Task: estimate the r2SCAN+U result for AgUF6 in P42/m.
Answer: shear modulus 16 GPa and Young's modulus 43 GPa

Task: estimate the r2SCAN+U result for Mg2MoO4 in P4_122.
Answer: largest atomic moment 1.08 μB, magnetisation 0.00 T and lead of parallel spins over the best other order -44 meV per magnetic atom

Task: estimate the r2SCAN result for SmIrSb in Pnma.
Answer: shear modulus 53 GPa and Young's modulus 141 GPa

Task: estimate the Meep, on r2SCAN result for tetragonal CoSe.
Answer: wire-grid extinction ratio at 365 nm 15.3 dB and wire-grid transmittance at 365 nm 64 %

Q: What does PBEsol give for the (301) surface of Zr5AlSn2 in I4/mcm?
A: The surface energy is 1.86 J/m².

Q: What does r2SCAN with the gap of HSE06, with independent particles give for Ba3ZnO4 in Pnma?
A: The film's extinction coefficient k at 248 nm is 0.28 and the film's refractive index n at 248 nm is 2.16.

Task: estimate the r2SCAN result for Ga7Te10 in R32.
Answer: magnetic moment 0.00 μB per atom

Task: estimate the r2SCAN result for Al2GeSe in I-42d.
Answer: bulk modulus 63 GPa

Measurements on ZrO2 (Pca21) find a volume of 11.28 Å³/atom (diffraction).
Task: estimate the PBE0 result for polar orthorhombic ZrO2.
Answer: volume 11.3 Å³ per atom

Task: estimate the r2SCAN+rVV10 result for InSeBr in P2_1/c.
Answer: formation energy -0.84 eV per atom

Task: estimate the r2SCAN result for Ni6ZnSb in P-6m2 (remark: the magnetic order is undecided).
Answer: largest atomic moment 0.32 μB, magnetisation 0.00 T, size of the spin polarisation at Fermi level 0.00 % and lead of parallel spins over the best other order -4 meV per magnetic atom

Task: estimate the the Bethe-Salpeter equation (on r2SCAN's bands) result for Bi2SnO5 in Pnma.
Answer: binding energy of the lowest singlet exciton by the Bethe-Salpeter equation 0.302 eV and separation of the lowest singlet from the first that isn't dark 0.000 meV